Computed values

crystal; space group; case; theory; remark; result; expt.
cubic BaF2; Fm-3m; +2.4% uniaxial strain along [001], other dimensions held; DFT-PBEsol; -; "E_strain 2.590 meV per atom; axial stress under uniaxial loading (tensile positive) 2.189 GPa"; -
Br₄K₂Pd; P4/mmm; ε_[001] = +3%, uniaxial; DFT (LDA); -; volume 30.8 Å³ per atom; unstrained Br4K2Pd (P4/mmm): volume = 33.79 Å³/atom (diffraction)
Pt; Fm-3m; -; DFT-PBEsol; -; "density of electronic states g(E) within roughly 0.2 eV on either side of the Fermi level 1.776 states/eV per atom; mean magnitude of the group velocity on the Fermi surface 4.315 10⁵ m/s; Hill shear modulus 66.72 GPa; modulus of elasticity (Hill average) 185.8 GPa; elastic stiffness c11 358.2 GPa; elastic stiffness c12 253.5 GPa"; shear modulus = 61.2 GPa (fcc), Young's modulus = 169 GPa (resonance), C11 = 358 GPa (extrapolated to 0 K), C12 = 245.8 GPa (single crystal, 300 K, inelastic X-ray scattering)
TaNbC2; P4/mmm; -; DFT (r2SCAN); -; lowest zone-center optical phonon frequency (negative if imaginary) 178.8 cm⁻¹; -
gamma-AlTi; P4/mmm; -; PW91; -; volume 16.3 Å³ per atom; -
rock-salt LiCl; Fm-3m; -3% biaxial strain in the (110) plane; HSE06@PBE; -; calculated lowest direct bandgap 7.848 eV; unstrained LiCl (NaCl structure, Fm-3m): band gap = 9.4 eV
Al₃BP₄; P-43m; -; SCAN; doubtful: it includes the strain energy of another functional's geometry; enthalpy of formation -0.52 eV/atom; -
MoNbTa; P3m1; -; DFT-PBEsol; -; B0 218 GPa; MoNbTa (bcc, Im-3m): bulk modulus = 174 GPa (polycrystal, as laser-clad deposit, some gas porosity)
Heusler AlNi₂Ti; -; -; optB88-vdW; -; "density of electronic states g(E) within roughly 0.2 eV on either side of the Fermi level 0.880 states/eV per atom; mean magnitude of the group velocity on the Fermi surface 3.047 10⁵ m/s"; -
L12 TiPd3; Pm-3m; on the lattice of TiZn3; PW91; -; mean magnitude of the group velocity on the Fermi surface 2.467 10⁵ m/s; -
alpha-Li₂O; -; P = 6 GPa; DFT-PBEsol; -; calculated band-gap energy 4.97 eV; Li2O (Fm-3m) at ambient pressure: band gap = 8.0 eV (single crystal)
zinc-blende SeZn; F-43m; (111) in-plane biaxial strain of -2%; PET-OMat-S+D3(BJ) (machine-learned potential); -; "E_strain 7.382 meV per atom; average in-plane normal stress (+ tensile, − compressive) -2.676 GPa"; -
layered LiNbO₂; -; -; DFT-PBEsol; -; "unit-cell parameter a 2.892 Å; lattice parameter c 10.39 Å; mass density 5.818 g/cc; average nearest-neighbor distance 2.110 Å; shortest O–neighbor distance in the first coordination shell 2.105 Å; longest O–X distance (X = first-shell neighbor) 2.126 Å"; a = 2.9, c = 10.46 Å (experimental value quoted from earlier work)
CuKNa₂O₂; I4mm; P = 8 GPa; DFT (r2SCAN); -; volume 14.2 Å³ per atom; -
C40 CrSi₂; -; -; DFT (LDA); -; volume 11.3 Å³ per atom; volume = 12.02 Å³/atom (diffraction)
wurtzite AgI; -; -; CHGNet 0.3.0 (machine-learned potential); without LO-TO splitting; top zone-centre optical mode 75 cm⁻¹; AgI (P63mc): highest zone-centre phonon = 112 cm⁻¹ (nanostructure, Raman scattering)